Calculated properties

[DD-RSH-CAM] rhombohedral CsNa2LaI6 in R3, no. 146: calculated smallest direct gap = 5.755 eV
[LDA] InGaAlP3 in P3m1, +0.5% biaxial strain in the (0001) plane: calculated smallest direct gap = 0.946 eV
[HSE06] cubic Na3TeF in Pm-3m, no. 221, uniaxial strain ∥ [111]: +1.2%: calculated smallest direct gap = 3.441 eV
[WC] SrPbO3 in C2/m: calculated smallest direct gap = 1.312 eV; vs experimental value: SrPbO3 (Pnma): band gap 1.76 eV (optical)